First-principles data

## Mg3Zn2CdO6 (space group P31m), (10-10) surface, 10.0 Å film
HSEsol results
calculated smallest direct gap: 3.297 eV

## MgCdZn2Te4 (space group Cm), (0 1 0) surface plane, 8.8 Å thick
PBE0@PBE results
calculated smallest direct gap: 3.337 eV

## InGaO3 II, (10-10) surface plane, 11.5 Å thick
DFT-PBEsol results
calculated smallest direct gap: 1.147 eV
expt.: bulk InGaO3 (β-Ga2O3 type, C2/m): band gap = 3.3 eV (approximate)

## zinc blende SiGe, (1 1 0) surface plane, H-terminated 7.9 Å slab
HSE06@PBE results
calculated smallest direct gap: 1.844 eV

## Bi2Te2S (space group R3m)
HSE06@PBE results
calculated smallest direct gap: 0.966 eV
expt.: Bi2Te2S (R-3m): band gap = 0.22 eV (polycrystal, from the Seebeck coefficient against temperature)

## Ge5STe4 (space group Cm), (0 1 0) surface plane, 6.1 Å thick
HSE06@PBE results
remark: doubtful
calculated smallest direct gap: 0.852 eV

## 3R-WS2 (space group R3m), sheet, 4 layers
DFT-r2SCAN results
calculated smallest direct gap: 1.811 eV
expt.: bulk WS2 (3R, R3m): smallest direct gap = 2.06 eV (77 K, A exciton transition energy, exciton binding not added)

## rock salt ScN (space group Fm-3m)
DFT-HSE06 results
calculated smallest direct gap: 2.029 eV
expt.: smallest direct gap = 2.1 eV (rock-salt)

## AlN (space group F-43m), (1 1 0) surface plane, 9.3 Å thick
r2SCAN+D3(BJ) results
calculated smallest direct gap: 3.465 eV
expt.: AlN (F-43m): smallest direct gap = 5.93 eV (film, spectroscopic ellipsometry)

## ScGaN2 (space group P3m1), (11-20) surface, 10.1 Å film
HSE03 results
calculated smallest direct gap: 2.697 eV

## Cs2BrI (space group P4/mmm), (1 1 0) surface plane, 15.5 Å thick
HSE06@PBE results
calculated smallest direct gap: 4.587 eV

## Ga3AlAs3Sb (space group Cm), (0 1 0) surface plane, 8.2 Å thick
DFT-PBEsol results
calculated smallest direct gap: 1.274 eV